First-principles data

PBEsol+D3(BJ) run on ordered Sn0.125Si0.875C (No. 156), (0001) biaxial strain, ε = +2.4% finished: reciprocal of the direction-averaged inverse hole effective mass = 0.604 m₀
DFT (PBE) run on CaMgAsI (No. 25) finished: electron band mass = 0.21 m₀
CHGNet 0.3.0+D3(BJ) (machine-learned potential) run on fluorite CeO2, (111) biaxial strain, ε = +1.5% finished: E(ε) − E(0) = 3.449 meV atom⁻¹, average of the two in-plane principal stresses (tension taken as positive) = 2.730 GPa
r2SCAN+D4 run on wurtzite MgO (No. 186), under +1.8% shear between [1-100] and [0001] finished: lowest ω_opt(Γ) (< 0 if imaginary) = 198.5 cm⁻¹, average electronic part of the relative permittivity = 2.817, zero-frequency electronic refractive index (directional average) = 1.679 [measured: unstrained MgO (Fm-3m): refractive index 1.74 (mean index); unstrained MgO (phase not stated): electronic permittivity 2.95 (optical frequencies)]
DFT (PBEsol) run on B2 CoFe (No. 221) finished: magnetic moment = 2.2 μB per atom [measured: saturation moment per atom 2.4 μB (nearly complete atomic order)]
DFT (PBE) run on GaAlNP (No. 25), (001) biaxial strain, ε = -0.5% finished: unit cell dimension a = 3.492 Å, lattice parameter b = 3.555 Å, c-axis length = 4.974 Å, density ρ = 3.810 g cm⁻³, average nearest-neighbor distance = 2.080 Å, d_min(P–first shell) = 2.288 Å
DFT (PBE) run on LaSc2N3 (No. 164), at the lattice parameters of YSc2N3 (remark: doubtful) finished: N(E) within ~0.2 eV of EF = 0.054 states/eV per atom
DFT-LDA run on 3R-TaS2 (R3m) finished: K0 = 66 GPa
r2SCAN meta-GGA run on MnFe2Nb2O8 (No. 15) finished: magnetic moment = 0.0 μB per atom
r2SCAN meta-GGA run on HgTe (No. 216) (remark: without LO-TO splitting) finished: highest phonon wavenumber at q = 0 (without LO–TO splitting) = 101 cm⁻¹ [measured: HgTe (zinc blende, F-43m): highest zone-centre phonon 116 cm⁻¹ (film, 1.5 K, resonant Raman scattering)]
DFT (PBEsol) run on HgZrNSb (No. 156) finished: avg. Fermi velocity vF = 2.631 10⁵ m/s
PET-MAD-S 1.6+D3(BJ) (machine-learned potential) run on W2Mo2S3Te5 (Pm) finished: Hill-averaged shear modulus GH = 23.73 GPa, Hill-averaged Young's modulus = 58.20 GPa, Voigt-Reuss-Hill Poisson ratio ν_VRH = 0.226
DFT-LDA run on zinc-blende GaN (F-43m), -2.4% biaxial strain in the (001) plane finished: E(ε) − E(0) = 11.32 meV atom⁻¹, average of the two in-plane principal stresses (tension taken as positive) = -7.029 GPa
r2SCAN meta-GGA run on ScGa2In3N6 (No. 12) finished: mean atomic volume = 11 A^3/atom
MACE-MPA-0 (machine-learned potential) run on ordered Cd0.5Hg0.5Se (No. 115) finished: C44 = 19.55 GPa, Voigt-Reuss-Hill Poisson ratio ν_VRH = 0.351, polycrystalline longitudinal sound velocity = 2.963 km s⁻¹, S-wave velocity of the polycrystalline material = 1.421 km s⁻¹, elastic-constant Debye temperature TD = 151.9 K
HSE06@PBE run on Mg3SnO4 (Cmmm), on the lattice of Mg3ZnO4 finished: theoretical bandgap = 0.7 eV
SevenNet-l3i5 (machine-learned potential) run on LiNiO6Br (P312) finished: C44 = 7.07 GPa
DFT (PBEsol) run on Mg2SiO4 (Fd-3m), -2.4% uniaxial strain along [110] finished: E(ε) − E(0) = 5.521 meV atom⁻¹, uniaxial stress (+ tensile, − compressive) = -7.656 GPa
WC run on ZnBe2N2 (No. 164) finished: electron band mass = 0.33 m₀
DFT (PBE) run on GaAlO3 (No. 8) finished: d_min(Ga–first shell) = 1.838 Å, d_max from Ga to its first coordination shell = 2.112 Å
DFT (PBEsol) run on Ba2BiTaS6 (No. 225), under 4 GPa finished: theoretical direct gap Eg,dir = 1.008 eV
MACE-MPA-0 (machine-learned potential) run on CoPt3Si8 (No. 65), +3% [001] uniaxial strain finished: E(ε) − E(0) = 3.935 meV atom⁻¹, uniaxial stress (+ tensile, − compressive) = 2.760 GPa
DFT (PBEsol) run on 21R-SiC, -2% [1-100] uniaxial strain finished: E(ε) − E(0) = 6.121 meV atom⁻¹, uniaxial stress (+ tensile, − compressive) = -9.429 GPa
DFT (PBEsol) run on Zr3N2O3 (No. 36) finished: unit cell dimension a = 3.954 Å, lattice parameter b = 10.70 Å, c-axis length = 10.73 Å, density ρ = 5.118 g cm⁻³, average nearest-neighbor distance = 2.072 Å, d_min(O–first shell) = 2.046 Å